HfZrN2 (P-6m2) | DFT-PBE | density 10.38 g/cm³ | average nearest-neighbor distance 2.279 Å | lattice parameter a 3.171 Å | c 5.472 Å | average distance from the Zr site to its 6 nearest neighbors 2.299 Å
rhombohedral Bi2SeTe2 (R-3m) | PBE+D3(BJ) | density 7.875 g/cm³ | average nearest-neighbor distance 3.058 Å | lattice parameter a 4.298 Å | c 29.73 Å | average distance from the Bi site to its 6 nearest neighbors 3.068 Å; vs lab value: density = 7.5 g/cm³ (kawazulite), a = 4.28, c = 29.86 Å
tetragonal ordered Al0.5Ga0.5P (P-4m2) | DFT-PBE | density 3.156 g/cm³ | average nearest-neighbor distance 2.383 Å | lattice parameter a 3.897 Å | c 10.99 Å | average distance from the Al site to its 4 nearest neighbors 2.382 Å
tetragonal lead zirconate (P4mm) | rev-vdW-DF2 | density 7.846 g/cm³ | average nearest-neighbor distance 2.150 Å | lattice parameter a 4.145 Å | c 4.266 Å | mean first-shell distance ⟨R⟩ for the Zr site 1.988 Å; vs lab value: PbZrO3 (Pbam): density = 8.3 g/cm³
cubic TiW (Pm-3m), +1% biaxial strain in the (001) plane | DFT-PBEsol | density 12.35 g/cm³ | average nearest-neighbor distance 2.726 Å | smallest first-neighbour distance of tungsten 2.726 Å | maximum first-shell bond length around tungsten 2.726 Å | (001) out-of-plane strain -1.334 %
Na4TiSiF12 (R-3m) | DFT-PBEsol | density 2.914 g/cm³ | average nearest-neighbor distance 1.979 Å | lattice parameter a 5.421 Å | c 26.59 Å | average distance from the Ti site to its 6 nearest neighbors 1.864 Å
tetragonal Zr2CB (P4/mmm) | DFT-PBEsol | density 6.328 g/cm³ | average nearest-neighbor distance 2.378 Å | lattice parameter a 3.366 Å | c 4.756 Å | average distance from the B site to its 6 nearest neighbors 2.379 Å
orthorhombic MnFePtCo5 (Pmmm) | DFT-PBE | density 10.43 g/cm³ | average nearest-neighbor distance 2.491 Å | lattice parameter a 3.618 Å | length of lattice vector b 5.122 Å | c 5.159 Å | average distance from the Co site to its 12 nearest neighbors 2.560 Å
tetragonal Mo5Al3 (I4/mcm) | DFT-PBE | density 7.544 g/cm³ | average nearest-neighbor distance 2.573 Å | lattice parameter a 9.950 Å | c 4.987 Å | average distance from the Al site to its 10 nearest neighbors 2.715 Å
hexagonal arsenic triiodide (P63) | r2SCAN+D3(BJ) | density 4.605 g/cm³ | average nearest-neighbor distance 2.593 Å | lattice parameter a 7.217 Å | c 7.284 Å | average distance from the As site to its 3 nearest neighbors 2.593 Å; vs lab value: AsI3 (hexagonal, R-3): density = 4.73 g/cm³ (298 K)
tetragonal nickel oxide (P4/nmm) | rev-vdW-DF2 | density 5.955 g/cm³ | average nearest-neighbor distance 1.901 Å | lattice parameter a 3.716 Å | c 3.017 Å | average distance from the Ni site to its 4 nearest neighbors 1.901 Å; vs lab value: NiO (Fm-3m): density = 6.79 g/cm³ (298 K)
rock-salt hafnium carbide, -1.5% biaxial strain in the (110) plane | DFT-PBE | density 12.81 g/cm³ | average nearest-neighbor distance 2.294 Å | smallest first-neighbour distance of hafnium 2.294 Å | maximum first-shell bond length around hafnium 2.320 Å | (110) out-of-plane strain 0.791 %; vs lab value: unstrained HfC (NaCl type, Fm-3m): density = 12.67 g/cm³ (X-ray density)
TaNb3C4 (P-6m2) | DFT-PBEsol | density 8.153 g/cm³ | average nearest-neighbor distance 2.132 Å | lattice parameter a 3.692 Å | c 8.758 Å | average distance from the C site to its 4 nearest neighbors 2.145 Å
tetragonal SnPbGe2 (P-4m2) | DFT-PBE | density 6.171 g/cm³ | average nearest-neighbor distance 2.726 Å | lattice parameter a 4.474 Å | c 6.333 Å | average distance from the Pb site to its 4 nearest neighbors 2.771 Å
SbBr4 (Cmmm) | PBE+D3(BJ) | density 4.571 g/cm³ | average nearest-neighbor distance 2.704 Å | lattice parameter a 8.143 Å | length of lattice vector b 9.913 Å | c 3.973 Å | average distance from the Br site to its 2 nearest neighbors 2.776 Å
hexagonal SrTiZn6Ge3 (P-6) | DFT-PBEsol | density 6.555 g/cm³ | average nearest-neighbor distance 2.613 Å | lattice parameter a 7.410 Å | c 3.972 Å | average distance from the Ti site to its 9 nearest neighbors 2.809 Å
trigonal zirconium diselenide (P-3m1) | PBE+D3(BJ) | density 5.662 g/cm³ | average nearest-neighbor distance 2.686 Å | lattice parameter a 3.739 Å | c 6.036 Å | average distance from the Zr site to its 6 nearest neighbors 2.686 Å; vs lab value: density = 5.47 g/cm³, a = 3.772, c = 6.125 Å (C6)
orthorhombic ordered ZnS0.5Se0.5 (Ima2) | DFT-PBE | density 4.595 g/cm³ | average nearest-neighbor distance 2.392 Å | lattice parameter a 7.905 Å | length of lattice vector b 7.908 Å | c 11.18 Å
cubic vacancy-ordered double perovskite rubidium hexaiodostannate | DFT-PBE | density 4.165 g/cm³ | average nearest-neighbor distance 3.192 Å | lattice parameter a 11.88 Å | mean first-shell distance ⟨R⟩ for the I site 2.904 Å; vs lab value: a = 11.6 Å (K2PtCl6 type)
trigonal Zr3TiS4Se4 (P3m1) | PBE+D3(BJ) | density 4.771 g/cm³ | average nearest-neighbor distance 2.564 Å | lattice parameter a 3.633 Å | c 23.32 Å | average distance from the Zr site to its 6 nearest neighbors 2.610 Å
cubic MgZnAl4O8 (F-43m), +3.6% biaxial strain in the (001) plane | DFT-PBEsol | density 3.921 g/cm³ | average nearest-neighbor distance 1.912 Å | smallest first-neighbour distance of zinc 1.979 Å | maximum first-shell bond length around zinc 1.979 Å | (001) out-of-plane strain -4.103 %
rhombohedral FeScO3 (R32) | DFT-PBEsol | density 4.638 g/cm³ | average nearest-neighbor distance 1.976 Å | lattice parameter a 5.125 Å | c 14.05 Å | average distance from the Sc site to its 6 nearest neighbors 2.109 Å
YRu2Si2 (I4/mmm) | DFT-PBEsol | density 7.090 g/cm³ | average nearest-neighbor distance 2.515 Å | lattice parameter a 4.137 Å | c 9.504 Å | average distance from the Ru site to its 4 nearest neighbors 2.356 Å; vs lab value: a = 4.158, c = 9.546 Å (ThCr2Si2-type body-centered tetragonal, quoted experimental structure)
orthorhombic KNaFe4As4 (Cmmm), spins alternating (001) planes | DFT-PBE | density 5.070 g/cm³ | average nearest-neighbor distance 2.528 Å
tetragonal strontium titanate (P4mm) | DFT-PBE | density 4.945 g/cm³ | average nearest-neighbor distance 2.081 Å | lattice parameter a 3.935 Å | c 3.980 Å | minimum Ti–neighbor distance d_min 1.870 Å; vs lab value: SrTiO3 (perovskite, cubic, Pm-3m): density = 5.116 g/cm³ (298 K, X-ray)
tetragonal HfNbO4 (P-4m2) | DFT-PBE | density 8.451 g/cm³ | average nearest-neighbor distance 2.051 Å | lattice parameter a 3.578 Å | c 5.147 Å | average distance from the Nb site to its 4 nearest neighbors 2.042 Å
tetragonal RbBaInP2 (P-4m2) | DFT-PBEsol | density 3.400 g/cm³ | average nearest-neighbor distance 3.042 Å | lattice parameter a 5.024 Å | c 7.731 Å | average distance from the Ba site to its 4 nearest neighbors 2.947 Å
cubic CsHgCl3 (Pm-3m), +1.5% uniaxial strain along [110] | DFT-PBE | density 4.613 g/cm³ | average nearest-neighbor distance 2.920 Å | smallest first-neighbour distance of mercury 2.690 Å | maximum first-shell bond length around mercury 2.713 Å | mean transverse normal strain -0.493 %
TaSe2 (Pa-3) | DFT (LDA) | density 9.154 g/cm³ | average nearest-neighbor distance 2.571 Å | lattice parameter a 6.265 Å | average distance from the Se site to its 3 nearest neighbors 2.571 Å; vs lab value: TaSe2 (2H, P63/mmc): density = 8.66 g/cm³
cubic NiTa2 (Fm-3m), +0.8% uniaxial strain along [001] | DFT-PBEsol | density 13.67 g/cm³ | average nearest-neighbor distance 2.550 Å | smallest first-neighbour distance of tantalum 2.550 Å | maximum first-shell bond length around tantalum 2.550 Å | mean transverse normal strain -0.290 %
triclinic Zn4S2SeTe (P1), P1 order with 50% unlike pairs | DFT-PBE | density 4.760 g/cm³ | average nearest-neighbor distance 2.413 Å | lattice parameter a 6.985 Å | length of lattice vector b 8.067 Å | c 8.069 Å
orthorhombic HfMoB4 (Pmmm) | DFT-PBEsol | density 9.574 g/cm³ | average nearest-neighbor distance 1.980 Å | lattice parameter a 3.076 Å | length of lattice vector b 3.380 Å | c 5.299 Å | average distance from the Hf site to its 12 nearest neighbors 2.459 Å